When CaTe2O5 in P21/c is calculated with HSE, the high-frequency dielectric constant ε_∞ is 3.28. When zircon gadolinium vanadate is calculated with r²SCAN+D4, the elastic stiffness c33 is 316 GPa, the elastic stiffness c44 is 46.3 GPa and the elastic stiffness c66 is 14.0 GPa. We ran optB86b-vdW on Sc3CrO6 in R-3 and found that its E_f is -3.36 eV per atom. When zinc aluminate spinel is calculated with GGA-PBE, the high-frequency dielectric constant ε_∞ is 3.48. Measurements on Eu2ZnGe2OS6 (P-421m) find a band gap of 2.35 eV (powder, diffuse reflectance). We ran r²SCAN0 on tetragonal Eu2ZnGe2OS6 in P-42_1m (with r2SCAN cell and atomic positions) and found that its calculated E_gap is 2.93 eV. When Sr (Fm-3m) is measured, the shear modulus is 6.03 GPa, the Young's modulus is 15.7 GPa (α (A1), 298 K), the Poisson's ratio is 0.284, the C11 is 17 GPa (from measured phonon spectra) and the C12 is 12.04 GPa (from measured phonon spectra). When Sr in Fm-3m is calculated with AM05, the effective isotropic shear modulus μ is 6.91 GPa, the Young's modulus (isotropic average) is 17.3 GPa, the orientation-averaged Poisson's ratio is 0.253, the elastic stiffness c11 is 14.7 GPa, the elastic stiffness c12 is 10.2 GPa and the elastic stiffness c13 is 10.2 GPa. When Heusler Rh2MnGe is calculated with SCAN, the volume per atom is 13.6 Å³/atom. In experiments on Sc5Sn3 (P63/mcm), the volume is 22.85 Å³/atom (diffraction). When hexagonal Sc5Sn3 in P6_3/mcm is calculated with r²SCANh, the volume per atom is 23.3 Å³/atom. We ran r²SCAN on orthorhombic EuGa2Se4 in Fddd and found that its calculated E_gap is 0.37 eV. In experiments on CdGa2S4 (I-4), the band gap is 3.44 eV (single crystal, photoelectric measurements). We ran B3LYP on cadmium thiogallate (CdGa2S4) and found that its calculated E_gap is 3.27 eV. We ran optB88-vdW on monoclinic gadolinium calcium oxyborate in Cm and found that its magnetization M is 0.39 μ_B/atom. In the lab, FeI2 (P-3m1) shows a = 4.04, c = 6.74 Å (CdI2 type). When 1T-ferrous iodide is calculated with r²SCAN+D4, the lattice parameter a is 4.039 angstrom and the length of lattice vector c is 6.803 angstrom. When InSb2Se4Br (C2/m) is measured, a = 20.772, b = 4.002, c = 11.939 Å (293 K, X-ray diffraction, on the paper's own axes). We ran r²SCAN+D3 on InSb2Se4Br in C2/m and found that its lattice parameter a is 20.915 angstrom, its lattice parameter b is 4.003 angstrom, its length of lattice vector c is 12.062 angstrom and its ∠(a, c) is 118.57 degrees. As measured, HgIn2Se4 (I-4) has a = 5.76, c = 11.8 Å. We ran RPBE on defect chalcopyrite mercury indium selenide and found that its lattice parameter a is 6.158 angstrom and its length of lattice vector c is 12.016 angstrom. Measurements on NaBO2 (R-3c) find a = 11.93, c = 6.46 Å. When rhombohedral sodium metaborate in R-3c is calculated with revPBE+D3, the lattice parameter a is 11.989 angstrom and the length of lattice vector c is 6.309 angstrom. Experimentally, LiGaS2 (Pna21) has a = 6.516, b = 7.864, c = 6.221 Å (powder X-ray diffraction, on the paper's own axes). When orthorhombic lithium gallium sulfide in Pna2_1 is calculated with optB86b-vdW, the lattice parameter a is 6.543 angstrom, the lattice parameter b is 7.851 angstrom and the length of lattice vector c is 6.254 angstrom. As measured, Mg2Ge (Fm-3m) has a smallest direct gap of 1.64 eV. When antifluorite magnesium germanide in Fm-3m is calculated with AM05, the calculated minimum direct band gap is 1.03 eV. In experiments on CdO (Fm-3m), a = 4.695 Å (298 K). We ran HSEsol on B1 cadmium(II) oxide and found that its lattice parameter a is 4.656 angstrom. Experimentally, Ti3SiC2 (P63/mmc) has a bulk modulus of 187 GPa (polycrystal). We ran revPBE on hexagonal titanium silicocarbide in P6_3/mmc and found that its compression modulus is 178 GPa. In the lab, MgB2 (P6/mmm) shows a formation enthalpy of -13.3 kcal/mol, or -0.192 eV/atom (298 K). We ran r²SCAN0 on AlB2-type magnesium diboride in P6/mmm and found that its E_f is -0.15 eV per atom. When TlSe (I4/mcm) is measured, the formation enthalpy is -14.57 kcal/mol (298 K). We ran revPBE on tetragonal thallium monoselenide and found that its E_f is -0.26 eV per atom. We ran vdW-DF2 on gurimite (barium orthovanadate) (remark: without LO-TO splitting) and found that its highest Γ-point phonon frequency is 815 cm-1. We ran BEEF-vdW on cubic scandium trifluoride and found that its calculated minimum direct band gap is 6.62 eV. We ran r²SCAN+D3 on monoclinic lithium trivanadate in P2_1/m (remark: the highest of several in any direction) and found that its ω_LO(q → 0) is 1069 cm-1. We ran rev-vdW-DF2 on B19 TiPd and found that its magnetization M is 0.00 μ_B/atom. In experiments on YAl3 (P63/mmc), a = 6.276, c = 4.582 Å. When α-yttrium trialuminide is calculated with HSEsol, the lattice parameter a is 6.201 angstrom and the length of lattice vector c is 4.620 angstrom. Experimentally, BeO (P63mc) has a C33 of 494 GPa (bromellite, 298 K), a C44 of 153 GPa (bromellite) and a C66 of 152 GPa (single crystal). We ran LDA on wurtzite beryllia and found that its elastic stiffness c33 is 506 GPa, its elastic stiffness c44 is 145 GPa and its elastic stiffness c66 is 165 GPa. We ran GGA-PBEsol on tephroite (manganese(II) orthosilicate) (remark: in its own antiferromagnetic order) and found that its magnetization M is 0.00 μ_B/atom. In the lab, K2B4O7 (P-1) shows a volume of 11.92 Å³/atom (diffraction). When triclinic potassium tetraborate in P-1 is calculated with PBE+D3, the volume per atom is 12.1 Å³/atom. We ran G0W0@HSE06 on orthorhombic CsPbI2Br in Pnma (r2SCAN+rVV10 optimized structure) and found that its calculated minimum direct band gap is 3.30 eV. We ran SCAN on otavite (cadmium carbonate) and found that its effective isotropic shear modulus μ is 35.3 GPa, its Young's modulus (isotropic average) is 95.4 GPa, its orientation-averaged Poisson's ratio is 0.352, its elastic stiffness c11 is 195 GPa, its elastic stiffness c12 is 101 GPa and its elastic stiffness c13 is 81.4 GPa. When ZrGeO4 (I41/a) is measured, the volume is 10.41 Å³/atom (diffraction). We ran revTPSS on scheelite-type zirconium germanate and found that its volume per atom is 10.6 Å³/atom.